Simulation summary

With PET-OMat-S (machine-learned potential), we obtain for RhCoAs2 (Pmc21) a bulk modulus of 154 GPa.

Calculations on CoMo7 (Im-3m) with PBEsol yield a density of states within about 0.2 eV of the Fermi level of 0.970 states/eV per atom, a spin polarisation near the Fermi level of -2.27 % and a largest spin moment on one atom of 1.295 μB.

With r²SCAN, we obtain for Ru3ZnSi2 (P4/mmm) (at 3 GPa) a density of states within about 0.2 eV of the Fermi level of 0.591 states/eV per atom.

Calculations on V3Ta4 (P6/mmm) with TPSS yield a theoretical band gap of 0.00 eV.

With SevenNet-0 (machine-learned potential), we obtain for Fe3VTa2 (R-3m) a formation energy of -0.28 eV per atom.

Calculations on GeSn2Zn3O6 (P4mm) with DD-r2SCANH yield a theoretical band gap of 2.63 eV.

Calculations on wurtzite BeSe (P63mc) with WC yield a hole mass (harmonic mean over directions) of 0.440 m_e.

Calculations on Rb2MoWCl12 (R-3m) (+3% biaxial strain in the (0001) plane) with r²SCAN yield a lattice constant a of 9.821 Å, a lattice constant c of 17.02 Å, a density of 3.069 g/cm³, a mean distance to the nearest neighbour of 2.470 Å, a shortest distance from Cl to its first shell of neighbours of 2.317 Å and a longest distance from Cl to its first shell of neighbours of 2.358 Å.

Calculations on Ge6S2SeTe3 (C2/m) with PBEsol yield a formation energy of -0.17 eV per atom.

Calculations on Ga4CaO7 (C2/c) (uniaxially strained by +0.8% along [100]) with r²SCAN yield a volume of 13.7 Å³ per atom. Measurements on unstrained Ga4CaO7 (C2/c) find a volume of 13.36 Å³/atom (diffraction).

With r²SCAN, we obtain for CrGd2O6 (I-42m) (remark: doubtful) a mean electron effective mass of 1.55 electron masses.

With r²SCAN, we obtain for CuTiZr (Cmmm) a density of states within about 0.2 eV of the Fermi level of 0.537 states/eV per atom, a shear modulus (Hill average) of 52.76 GPa, a Young's modulus (Hill average) of 138.1 GPa, a Poisson's ratio (Hill average) of 0.309, a longitudinal speed of sound in a polycrystal of 5.429 km/s and a transverse speed of sound in a polycrystal of 2.853 km/s.

Calculations on Co5Ca (P6/mmm) (+2.4% shear deformation between [11-20] and [1-100]) with PBEsol+DMFT yield a largest lasting moment of a d shell in the paramagnet of 0.928 μB, a largest instantaneous moment of a d shell of 1.597 μB and a mass enhancement of the quasiparticles of 2.633.

With SevenNet-l3i5 (machine-learned potential), we obtain for ordered Sn0.25Ge0.375Si0.375 (Amm2) a lowest optical phonon at the zone centre (negative if imaginary) of 65.74 cm⁻¹.

With PBEsol, we obtain for Cu2ThAs2 (P-3m1) a formation energy of -0.64 eV per atom.

Calculations on Ni7Pt (P-6m2) (under biaxial strain of +2.4% in the (0001) plane) with HSE06 yield a theoretical band gap of 0.00 eV.